Calculated properties

monoclinic ordered Cd$_{0.25}$Zn$_{0.75}$Te [Cm] by revPBE => electron effective mass m* 0.09 m₀
tetragonal Li$_2$SrNb$_2$O$_7$ [I4/mmm], +2% (001) biaxial strain by DFT-PBE => atomic volume 12.3 A^3/atom [observed: unstrained Li2SrNb2O7 (I4/mmm): volume 11.76 Å³/atom (diffraction)]
NiAs-type BaO [P63/mmc], -1.6% uniaxial strain along [1-100] by vdW-DF (remark: doubtful) => electron effective mass m* 0.55 m₀ [observed: unstrained BaO (phase not stated): electron mass 0.59 m_e (600 K, Hall mobility)]
hexagonal IrCo$_3$ [P$\bar{6}$m2] by DFT (LDA) => D(E) averaged from about 0.2 eV below to about 0.2 eV above E$_F$ 1.344 states/eV per atom, mean Fermi speed 2.588 10⁵ m/s, spin polarization P close to the Fermi level 6.65 %, largest single-site spin moment (m$_{max}$) 1.603 μ_B